## CuPt-type As2GaIn, +1.5% biaxial strain in the (0001) plane
GGA-PBE results
remark: without LO-TO splitting
maximum zone-center phonon frequency (no LO-TO splitting): 237 cm^-1

## Al2N3Sc in P6_3mc, No. 186
r2SCAN meta-GGA results
remark: without LO-TO splitting
maximum zone-center phonon frequency (no LO-TO splitting): 840 cm^-1

## GeIn2O7Si in Cm, No. 8
MACE-MPA-0 (machine-learned potential) results
remark: without LO-TO splitting
maximum zone-center phonon frequency (no LO-TO splitting): 1009 cm^-1

## C2Hf3N4Nb3 in Cm, No. 8
PET-OMat-S (machine-learned potential) results
remark: without LO-TO splitting
maximum zone-center phonon frequency (no LO-TO splitting): 627 cm^-1

## Mn3Na2O8V in R-3m, No. 166
PET-OMat-S (machine-learned potential) results
remark: without LO-TO splitting
maximum zone-center phonon frequency (no LO-TO splitting): 620 cm^-1

## CCa3Te in Pm-3m, No. 221, -2.25% uniaxial strain along [001]
PET-MAD-S 1.6 (machine-learned potential) results
remark: without LO-TO splitting
maximum zone-center phonon frequency (no LO-TO splitting): 419 cm^-1

## AlInLaN3 in P3m1, No. 156, on the lattice of YAlInN3
GGA-PBEsol results
remark: without LO-TO splitting
maximum zone-center phonon frequency (no LO-TO splitting): 627 cm^-1

## Ru, +2.25% shear strain between [0001] and [1-100]
GFN1-xTB (tight binding) results
remark: without LO-TO splitting
maximum zone-center phonon frequency (no LO-TO splitting): 205 cm^-1

## zinc-blende GeSi, -1.2% biaxial strain in the (110) plane
DFT-LDA results
remark: without LO-TO splitting
maximum zone-center phonon frequency (no LO-TO splitting): 427 cm^-1
expt.: Si0.5Ge0.5 (diamond-type random alloy, Fd-3m): highest zone-centre phonon 490 cm⁻¹ (film, 300 K, Raman scattering)

## MgO2Sn in P3m1, No. 156
PET-OMat-S (machine-learned potential) results
remark: without LO-TO splitting
maximum zone-center phonon frequency (no LO-TO splitting): 518 cm^-1

## O4SnZr in Cmmm, No. 65
GGA-PBEsol results
remark: without LO-TO splitting
maximum zone-center phonon frequency (no LO-TO splitting): 746 cm^-1

## HfTiSiGe in Pmm2
PET-OMAD-S (machine-learned potential) results
remark: without LO-TO splitting
maximum zone-center phonon frequency (no LO-TO splitting): 355 cm^-1